Computed values

According to DFT (r2SCAN), BaAg₂Te₂O₈ (space group P1) has a mean atomic volume of 16 Å3/atom. According to r²SCAN+rVV10, CuCoCr₂Te₆ (space group R3m) has a calculated density of 6.87 g cm⁻³, an energy relative to competing phases of 59 meV/atom, a cohesion energy of 3.44 eV atom⁻¹ and an electronic density of states at the Fermi level N(EF) of 0.32 per eV per atom. According to r²SCAN+U linear response, V₄O₉(OH) (space group Aem2) (transition: Néel) has a mean-field Néel temperature T_N from linear-response theory of 65 K, a Curie-Weiss temperature from linear response of -60 K, a magnon bandwidth from linear-response theory of 36 meV and a spin-wave speed c from linear-response exchange parameters of 19.5 km s⁻¹. At the DFT (r2SCAN) level, Hf₃WN₆ (space group Cmc2₁) shows a calculated density of 10.93 g cm⁻³, an energy relative to competing phases of 43 meV/atom and a cohesion energy of 7.01 eV atom⁻¹. At the DFT (r2SCAN) level, Sr₅O₃ (space group P3̄) (remark: the magnetic order is undecided) shows a largest atomic magnetic moment of 0.09 Bohr magnetons, a magnetization of 0.00 T and a Fermi-level spin polarization magnitude of 4 %. At the r²SCAN+rVV10 level, Au2RuSe3 (space group C2/m) shows a net magnetic moment μ of 0.0 μB/atom. According to r²SCAN+rVV10, NiPd₂ (space group P3̄m1) has a mean atomic volume of 14 Å3/atom. According to DFT (r2SCAN), TiW2Ni (space group P21/m) has a net magnetic moment μ of 0.0 μB/atom. According to DFT (r2SCAN), Nb₃TcO₁₀ (space group C2/m) has a mean atomic volume of 14 Å3/atom. At the r²SCAN+rVV10 level, Zn₃SnSe₅ (space group P4̄2₁m) shows a mean atomic volume of 25 Å3/atom. At the DFT (r2SCAN) level, CaAlGe₃ (space group P4/nmm) shows a mean atomic volume of 21 Å3/atom. According to DFT (r2SCAN), TaN₂ (space group C2/m) has a mean atomic volume of 14 Å3/atom. At the r²SCAN+rVV10 level, AuSnBO₄ (space group P2₁/c) shows a net magnetic moment μ of 0.0 μB/atom. According to revTPSS, YFeCo₄ (space group F4̄3m) has a net magnetic moment μ of 1.4 μB/atom. At the DFT (r2SCAN) level, Ba₃Zn₂O₅ (space group P2₁/c) shows a formation energy of -2.4 eV atom⁻¹. According to hybrid DFT (HSE06), Ir(NO2)3 (space group R-3) has a calculated bandgap of 3.3 eV. At the r²SCAN+rVV10 level, O'-form P₂O₅ shows a calculated density of 2.98 g cm⁻³, an energy relative to competing phases of -256 meV/atom and a cohesion energy of 5.21 eV atom⁻¹. In the lab, it shows a density of 2.93 g/cm³ (orthorhombic). In the lab, P2O5 (phase not stated) shows a cohesive energy of 4.9956 eV per atom (298 K, crystalline, thermochemical). According to r²SCAN+rVV10, CoSn₃Sb₃ (space group P1) has a mean atomic volume of 26 Å3/atom. According to DFT (r2SCAN), LiNbO3-type MgTiO₃ (space group R3c) has an incompressibility of 176 GPa. In experiments on MgTiO3 (R-3), the bulk modulus is 161 GPa (single crystal, high-pressure single-crystal X-ray diffraction). According to PBEsol+DMFT at 600 K with a fixed double counting, CaFeSn₃ (space group Pm3̄n) (double counting: fixed, bands: pbesol, kelvin: 600) has a DMFT magnetic-ion character of the band-edge states (lesser of the two edge values, 0 if there is no gap or a broad band defines it) of 0.00 %. According to diffusion Monte Carlo on cohesion (with LDA's fixed nodes, against r²SCAN), ordered Cd₀.₅Zn₀.₅Te (space group P4̄m2) has a cohesive energy correction ΔE_coh from diffusion quantum Monte Carlo of 0.07 eV atom⁻¹. According to r²SCAN+DMFT at 600 K with a fixed double counting, paramagnetic, Ca₃LaNi₂Co₂N₄ (space group Cmm2) (double counting: fixed, bands: r2scan, kelvin: 600) has a band gap of the paramagnetic state from DMFT of 0.0 eV and a largest long-lived local moment of the paramagnet along a single axis from dynamical mean-field theory of 0.58 Bohr magnetons. At the DFT (r2SCAN) level, a Mn₂Ir₂Al(110) slab (space group I4/mmm) shows an E_surf of 2.2 J/m². According to G0W0 from r²SCAN, Rb₄Ti₂NH₂OF₁₅ (space group P1) has a minimum direct band gap Eg (G0W0 on r2SCAN) of 7.39 eV and an Eg,dir − Eg (G0W0 on r2SCAN) of 0.00 eV.